First-principles data

Within r2SCAN0, chalcopyrite zinc germanium arsenide (I-42d, tetragonal) (+0.8% axial strain in the [100] direction) is found to have a calculated band gap of 1.77 eV. As measured, unstrained ZnGeAs2 (chalcopyrite, I-42d) has a band gap of 1.15 eV (at Γ).

Al<sub>8</sub>As<sub>7</sub>Sb (I-42m, tetragonal) was studied in r2SCAN+rVV10 (remark: doubtful: it includes the strain energy of another functional's geometry), where its E<sub>f</sub> equals -0.55 eV atom⁻¹.

Within HSEsol, Zn<sub>3</sub>CdSn<sub>2</sub>O<sub>6</sub> (P4mm, tetragonal) is found to have a calculated smallest valence-to-conduction band gap at the same k-point of 2.059 eV.

Within PET-OMAD-S+D3(BJ) (machine-learned potential), C12H12N2Te2 (P-1) is found to have a volume of 10.6 Å^3/atom. In experiments on C12H12N2Te2 (P-1), the volume is 11.63 Å³/atom (93 K, diffraction).

AuSb<sub>3</sub>O<sub>6</sub> (P2/m, monoclinic) was studied in DFT-r2SCAN (remark: without LO-TO splitting), where its highest optical phonon frequency at Γ equals 614 1/cm.

Within r2SCAN+rVV10, CuGeOS (P4/nmm, tetragonal) is found to have a volume of 17.7 Å^3/atom.

RbBiS2 (R-3m) was studied in DFT-PBEsol, where its E<sub>f</sub> equals -0.81 eV atom⁻¹.

Within SCAN, Co<sub>2</sub>OS (I-42d, tetragonal) (remark: not the ground state; doubtful) is found to have a calculated band gap of 0.00 eV.